Calculated properties

WS2, neutral S-on-W antisite in a sheet, simulation box of 36 atoms; DFT-PBEsol; ionization potential 5.32 eV
ordered Cs0.5K0.5Ag2Cl2I0.5Br0.5 [Pm], neutral Li in an interstitial position, simulation box of 24 atoms; DFT-PBEsol; largest shift of a host atom 1.434 Å
WSTe [P-3m1], neutral Te-site vacancy, biaxial ε∥ = -2.25%, (0001) plane in the ordered lattice's basis, cell size 24 atoms, μi at pure-element values; optB88-vdW (remark: doubtful: the result may owe much to the strain of another method's geometry); formation energy 0.57 eV
(100) TiVO4 surface [Cmmm], 12.8 Å thick film; DFT (LDA); density of states within about 0.2 eV of the Fermi level 0.349 states/eV per atom
InAl2Sb3 [P3m1], (11-20) surface, 6.7 Å film; AM05; electron affinity 4.48 eV
1T-SnSSe, two-dimensional (2D) nanosheet, 2-layer; PBE+D3(BJ) (remark: doubtful); ionization potential 6.36 eV
CoCuSi2 [Pmn21], (100) surface, 3.4 Å film; DFT-PBE; surface energy 1.54 J/m2
SrPd2As2 [I4/mmm], (100) surface, 8.7 Å film; DFT (r2SCAN); surface energy 0.83 J/m2
bcc Fe [Im-3m]; DFT-PBEsol; volume 10.9 Å³/atom [experiment: volume = 11.84 Å³/atom (diffraction)]
orthorhombic NiGe [Pnma], (100) surface, 5.2 Å film; DFT (LDA); work function 4.73 eV
CoNiSi2 [Pmc21], As incorporated on the Si sublattice (next to 4 Co, 2 Ni and 2 Si), site fraction 1/16; DFT-PBEsol; density of states within about 0.4 eV of the Fermi level 0.340 states/eV per atom
TaMoS2Se2 [R3m], neutral Se vacancy (next to 3 Ta), 24-atom cell, from the pure elements; PBE+D3(BJ); formation energy 2.53 eV
CsCl-type CsAu [Pm-3m], (110) surface, 15.5 Å film; HSE06@PBE; calculated smallest direct gap 1.621 eV
ScInAlN3 [P3m1], neutral N-site vacancy (next to 3 In and 3 Sc), relative to the pure elements, supercell of 24 atoms; revPBE (remark: doubtful: it includes the strain energy of another functional's geometry); formation energy 2.26 eV
rhombohedral LaAlO3 [R-3c], neutral Al-on-La antisite, 40-atom cell; DFT-PBEsol; mean outward shift of the defect site's first shell of neighbours -0.071 Å; largest shift of a host atom 0.456 Å
ordered Ta0.5Nb0.5Ru [P4/mmm]; DFT-PBEsol; density of states within about 0.4 eV of the Fermi level 0.836 states/eV per atom
ordered Sn0.5Ge0.5 [P63mc], Sb incorporated on the Ge sublattice, site fraction 1/18; LAK (remark: doubtful); density of states within about 0.4 eV of the Fermi level 0.125 states/eV per atom
(11-20) Si2CGe surface [P3m1], 5.1 Å thick film; DFT (r2SCAN); density of states within about 0.2 eV of the Fermi level 0.358 states/eV per atom
HfTiSe4 [P-3m1], V substituting for Ti, 1 in 4; PBE+D3(BJ); density of states within about 0.4 eV of the Fermi level 0.318 states/eV per atom; spin polarisation near the Fermi level 35.61 %; net spin moment of the cell 1.277 μB; largest spin moment on one atom 1.244 μB
ZrSnS4 [P2/m], two-dimensional (2D) nanosheet, 1 layer thick; DFT (LDA); electron affinity 6.61 eV
ilmenite-type ZnSnO3; DFT-PBE; density 6.458 g/cm³; mean distance to the nearest neighbour 2.058 Å; lattice constant a 5.378 Å; lattice constant c 14.29 Å; mean distance from Zn to its 6 nearest neighbours 2.198 Å [experiment: a = 5.284, c = 14.091 Å (powder, X-ray diffraction)]
manganite (HMnO2), neutral H-site vacancy, simulation box of 32 atoms; DFT (r2SCAN); calculated widest gap near the Fermi level 0.377 eV; calculated gap between filled and empty levels 0.240 eV
MnNi3O4 [P2/m], Fe incorporated on the Mn sublattice, site fraction 1/4; DFT-PBEsol; density of states within about 0.4 eV of the Fermi level 0.378 states/eV per atom; spin polarisation near the Fermi level 32.73 %; net spin moment of the cell 0.395 μB; largest spin moment on one atom 3.745 μB
(100) GaPO4 surface [I-4], 9.9 Å thick film; PW91; calculated smallest direct gap 3.327 eV [experiment: bulk GaPO4 (P3121): band gap = 7.1 eV]